DFT results

We ran vdW-DF-cx on RuIrSi4 (space group R-3m) (remark: doubtful: it relaxed to a cell whose proportions differ from the given one's by over 8%) and found that its atomic volume is 15 Å³/atom. We ran GGA-PBEsol on monoclinic Li5HfP3 (lithium hafnium phosphide) (space group C2/c, No. 15) (-2.4% isotropic strain within the (001) plane) and found that its total energy per atom referenced to zero strain is 6.461 meV atom⁻¹ and its average in-plane stress (tensile positive) is -2.539 GPa. When monoclinic CrPtTe4 (chromium platinum telluride) (space group P2/m, No. 10) is calculated with DFT-LDA, the density of states N(E) averaged over approximately EF ± 0.2 eV is 0.408 states/eV per atom, the spin polarisation in the vicinity of the Fermi level is 22.07 % and the maximum atom-resolved spin moment is 2.739 Bohr magnetons. We ran GGA-PBE on SiO2 (space group P6322) (-0.75% biaxial strain in the (11-20) plane) and found that its a-axis length is 5.074 Å, its lattice parameter c is 8.564 Å, its crystal density is 2.080 g/cm3, its mean nearest-neighbour distance is 1.616 Å, its shortest bond length from Si to its first coordination sphere is 1.609 Å and its largest Si–ligand distance in the first coordination shell is 1.624 Å. Experiment gives unstrained SiO2 (phase not stated) a density of 2.65 g/cm³ (crystalline). Experiment gives unstrained SiO2 (β-tridymite (intermediate), P6322) a = 5.01 Å. When elemental gallium-I (+1.2% isotropic strain within the (100) plane) is calculated with GGA-PBEsol (remark: without LO-TO splitting), the highest-frequency Γ mode without LO–TO splitting is 229 cm^-1. Experimentally, unstrained Ga (Cmce) has a highest zone-centre phonon of 246 cm⁻¹ (Raman scattering). When monoclinic ordered SnS0.5Se1.5 (space group C2, No. 5) is calculated with WC, the mh* (harmonic average over directions) is 0.400 m_e. We ran GGA-PBEsol on tetragonal manganese(II) niobate (space group P4_2/mnm, No. 136) (-1.6% uniaxial deformation along [110]) and found that its maximum atom-resolved spin moment is 3.774 Bohr magnetons, its total energy per atom referenced to zero strain is 2.852 meV atom⁻¹ and its σ (uniaxial, tension positive) is -4.897 GPa. When Ba2MgCrO6 (space group P4/mmm) is calculated with CHGNet 0.3.0 (machine-learned potential), the minimum optical phonon frequency ω_min at the Γ point (imaginary modes negative) is -252.8 cm^-1. When rhombohedral ScB5N6 (space group R32, No. 155) (using the AlB5N6 cell parameters) is calculated with PBE+D3(BJ), the theoretical band-gap energy is 2.1 eV. We ran PBE+U on cubic Eu4Ir7As6 (europium iridium arsenide) (space group Im-3m, No. 229) and found that its a-axis length is 8.577 Å. We ran r²SCAN+rVV10 on monoclinic Hf2SnPtS8 (hafnium tin platinum sulfide) (space group P2/m, No. 10) (-0.8% uniaxial deformation along [100]) and found that its theoretical lowest direct band-gap energy E_dir is 1.016 eV. When orthorhombic AlB3N3Sb (space group Imm2, No. 44) is calculated with rev-vdW-DF2, the theoretical lowest direct band-gap energy E_dir is 1.796 eV. We ran RPBE on NaAgClBr (space group R3m) (+0.75% biaxial strain in the (0001) plane) and found that its theoretical lowest direct band-gap energy E_dir is 2.552 eV. We ran DFT-LDA on tetragonal LaCo2As2 (lanthanum cobalt arsenide) (space group I4/mmm, No. 139) (+3% isotropic strain within the (001) plane) (remark: doubtful: it includes the strain energy of another functional's geometry) and found that its total energy per atom referenced to zero strain is 27.25 meV atom⁻¹. We ran GGA-PBE on orthorhombic Zr-Re-Fe compound ZrReFe (space group Amm2, No. 38) and found that its magnetization M is 0.6 μ_B/atom. When hexagonal NaCdP (sodium cadmium phosphide) (space group P6_3mc, No. 186) is calculated with BLYP, the C44 is 6.09 GPa, the Poisson's ratio (Voigt–Reuss–Hill average) is 0.271, the longitudinal sound speed in the polycrystalline material is 3.639 km s⁻¹, the polycrystalline transverse sound velocity is 2.040 km s⁻¹ and the Debye characteristic temperature from elastic data is 223.6 K.